Computed values

## tetragonal Ti₆Sn₂O [I4/mmm], no spin
r2SCAN results
volume: 15.9 Å³ per atom

## cubic MoZn₃ [Pm3̄m]
r2SCAN results
volume: 14.0 Å³ per atom

## orthorhombic La₃IrSi₂ [Pnma]
r2SCAN results
volume: 26.2 Å³ per atom

## tetragonal LaAgOSe [P4/nmm]
r2SCAN results
volume: 20.1 Å³ per atom

## rhombohedral Ca₃UO₆ (tricalcium uranate) [R3̄]
HSE06 results
volume: 15.2 Å³ per atom
experiment: Ca3UO6 (P21): volume = 14.16 Å³/atom (diffraction)

## orthorhombic Sr₂MgGe₃ [Pnma]
r2SCAN results
volume: 27.2 Å³ per atom

## tetragonal ZnBeO₂ [I4̄2d]
r2SCANh results
volume: 8.9 Å³ per atom

## tetragonal Hf₄ZrN₄ [I4/m]
r2SCAN results
volume: 13.0 Å³ per atom